## molybdenum(IV) telluride (MoTe2) [P-6m2, no. 187]
rVV10 results
average volume per atom: 27.3 A^3/atom
measured: MoTe2 (P63/mmc): volume 24.96 Å³/atom (diffraction)

## Ca6AgAuIn4 [I4/mmm, no. 139]
DFT-HSE06 results
average volume per atom: 27.6 A^3/atom

## Ti2AlC [R3m]
MACE-MPA-0 (machine-learned potential) results
average volume per atom: 13.9 A^3/atom

## MgGaAlSe3Te [P1, no. 1]
DFT-PBEsol results
average volume per atom: 26.6 A^3/atom

## MnFeB2 [Imm2, no. 44]
DFT-r2SCAN results
average volume per atom: 8.3 A^3/atom

## In2GaSb3 [I-4m2, no. 119]
PET-OMat-S (machine-learned potential) results
average volume per atom: 34.3 A^3/atom

## HfTaNbAu [I4/mmm, no. 139]
MS1 results
average volume per atom: 18.1 A^3/atom

## VIrPd [P6_3/mmc, no. 194]
DFT-PBEsol results
average volume per atom: 13.8 A^3/atom

## Ag5Pt [Pmmm, no. 47]
GAM results
average volume per atom: 18.5 A^3/atom

## ordered TaW0.5Mo0.5As2 [Amm2, no. 38]
DFT-PBEsol results
average volume per atom: 16.4 A^3/atom

## Sc2Pd3Sn2 [R3m, no. 160]
r2SCAN+D3(BJ) results
average volume per atom: 18.8 A^3/atom

## GaSnSe3 [P-31m, no. 162]
DFT (LDA) results
average volume per atom: 24.9 A^3/atom